DFT results

crystal  symmetry  case  theory  remark  result  measured
tetragonal BaGa$_{2}$Zn$_{2}$  P4/nmm  -  PW91  -  E$_{f}$ -0.34 eV/atom  -
orthorhombic hafnium orthosilicate  Fmmm  +2.4% biaxial strain in the (100) plane  PBEsol  -  average volume per atom 24.0 Å3/atom  unstrained HfSiO4 (I41/amd): volume = 10.73 Å³/atom (diffraction)
FePt2Ni  P4/mmm  -  LDA  -  density of states within about 0.2 eV of the Fermi energy 0.959 states/eV per atom; average Fermi velocity 3.228 10⁵ m/s; spin polarisation in the vicinity of the Fermi level -57.58 %; maximum local spin moment 3.089 μB  -
beta-quartz germania  -  -  PET-MAD-S 1.6+D3(BJ) (machine-learned potential)  -  average volume per atom 16.3 Å3/atom  GeO2 (P42/mnm): volume = 9.26 Å³/atom (diffraction)
rhombohedral HfO$_{8}$Sn$_{3}$  R$\bar{3}$m  -  PBE  -  crystal density 5.891 g/cc; average nearest-neighbor distance 2.124 Å; a-axis length 6.399 Å; lattice parameter c 15.80 Å; ⟨d$_{NN}$⟩ (O site, 3-fold coordination) 2.125 Å  -
cubic AsIn$_{2}$P  F$\bar{4}$3m  -  PBE+rVV10L  doubtful: the gap is so narrow that the bands may be crossed or inverted  calculated energy band gap 0.03 eV  -
tetragonal CaHf$_{2}$O$_{6}$Sr  P4mm  -  MACE-MPA-0+D3(BJ) (machine-learned potential)  -  E$_{f}$ -3.56 eV/atom  -
tetragonal NbO$_{5}$Ta  I4mm  -  RPBE  -  calculated energy band gap 1.36 eV  -
CaCu5-type lanthanum pentanickel  -  -  r2SCAN  -  density of states within about 0.2 eV of the Fermi energy 0.706 states/eV per atom; spin polarisation in the vicinity of the Fermi level -57.59 %; maximum local spin moment 0.451 μB  -
InGaSbN3  I4mm  -  PBE  -  average volume per atom 13.6 Å3/atom  -
orthorhombic Ag$_{2}$CuSn  Pmn2$_{1}$  -1.6% biaxial strain in the (100) plane  MACE-MPA-0 (machine-learned potential)  -  strain energy E$_{s}$ 2.224 meV/atom; mean in-plane stress σ$_{∥}$ (positive = tensile) -1.282 GPa  -
hexagonal silver(I) oxide  P$\bar{3}$m1  -  r2SCAN  -  density of states at the Fermi energy 0.622 states/eV per atom; average Fermi velocity 3.726 10⁵ m/s  -
trigonal O$_{6}$SeTbV  P$\bar{3}$1c  -  PBE+U  -  average volume per atom 12.4 Å3/atom  -
trigonal HfMo$_{2}$N$_{4}$W  P3m1  at 10 GPa  optB88-vdW  -  density of states within about 0.2 eV of the Fermi energy 0.353 states/eV per atom  -
rhombohedral magnesium silicon nitride  R3m  on the lattice of MgGeN2  HSE03  -  calculated energy band gap 2.23 eV  unstrained MgSiN2 (wurtzite-type superstructure, orthorhombic, Pna21): band gap = 5.6 eV (powder, X-ray absorption and emission spectroscopy)
monoclinic Bi$_{2}$Cd$_{3}$Pd$_{3}$  Pm  -  PBEsol  -  crystal density 11.03 g/cc; average nearest-neighbor distance 2.800 Å; a-axis length 5.510 Å; b 4.505 Å; lattice parameter c 6.807 Å; conventional unit cell angle β 106.7 deg  -
orthorhombic CrSe$_{3}$Th  Cmcm  -  HSE06  -  calculated energy band gap 0.00 eV  -
OsSe2  Pa-3  -3.6% biaxial strain in the (001) plane, other dimensions held  PBEsol  doubtful  strain energy E$_{s}$ 73.36 meV/atom  -
cubic rubidium auride  Pm$\bar{3}$m  +2.25% biaxial strain in the (001) plane, other dimensions held  r2SCAN  -  calculated minimum direct band gap 2.233 eV  -
orthorhombic HfSi$_{8}$Ti$_{2}$V  C222  -  PBEsol  -  average volume per atom 14.0 Å3/atom  -
gallium(III) arsenide  -  -1.5% biaxial strain in the (001) plane  PET-OMat-S (machine-learned potential)  -  average volume per atom 23.4 Å3/atom  unstrained GaAs (F-43m): volume = 22.59 Å³/atom (diffraction)
NiAs-type CuSn  -  -  PBEsol+D3(BJ)  -  density of states within about 0.2 eV of the Fermi energy 0.319 states/eV per atom; average Fermi velocity 11.22 10⁵ m/s  -
tetragonal CCu$_{2}$N$_{2}$  I4/mmm  -2.25% biaxial strain in the (100) plane, other dimensions held  r2SCAN  -  strain energy E$_{s}$ 11.81 meV/atom; mean in-plane stress σ$_{∥}$ (positive = tensile) -6.777 GPa  -
rhombohedral GeSSnTe  R3m  -  WC  -  average volume per atom 25.0 Å3/atom  -